DFT results

crystal	space group	functional	result	experimental value
monoclinic Sr(OH)I	C2/m	DFT-r2SCAN	EFG tensor eigenvalue V_zz for Sr 7.48 ×10²¹ V/m²; η of the EFG at Sr 0.72; absolute value of the nuclear quadrupole coupling constant of strontium 55.2 MHz; highest-frequency Sr NQR line 8.80 MHz; EFG tensor eigenvalue V_zz for O 13.0 ×10²¹ V/m²; η of the EFG at O 0.02	-
monoclinic CoPd2Se6	C2/m	r2SCAN+rVV10	EFG tensor eigenvalue V_zz for Co 2.38 ×10²¹ V/m²; η of the EFG at Co 0.78; absolute value of the nuclear quadrupole coupling constant of cobalt 24.2 MHz; highest-frequency Co NQR line 4.84 MHz	-
orthorhombic LaNbO4	Cmc2_1	DFT-r2SCAN	EFG tensor eigenvalue V_zz for La 20.2 ×10²¹ V/m²; η of the EFG at La 0.06; absolute value of the nuclear quadrupole coupling constant of lanthanum 100 MHz; highest-frequency La NQR line 21.5 MHz; EFG tensor eigenvalue V_zz for Nb -5.74 ×10²¹ V/m²; η of the EFG at Nb 0.51	LaNbO4 (C2/c): field gradient asymmetry 0.44 (for La, by nuclear magnetic resonance, on a powder), quadrupole coupling 36 MHz (for La, for ¹³⁹La, by nuclear magnetic resonance, on a powder)
tetragonal Y2Co3ZnGe4	P-4m2	DFT-r2SCAN	EFG tensor eigenvalue V_zz for Y 3.13 ×10²¹ V/m²; η of the EFG at Y 0.39; EFG tensor eigenvalue V_zz for Zn 0.33 ×10²¹ V/m²; η of the EFG at Zn 0.00; absolute value of the nuclear quadrupole coupling constant of zinc 0.961 MHz; highest-frequency Zn NQR line 0.288 MHz	-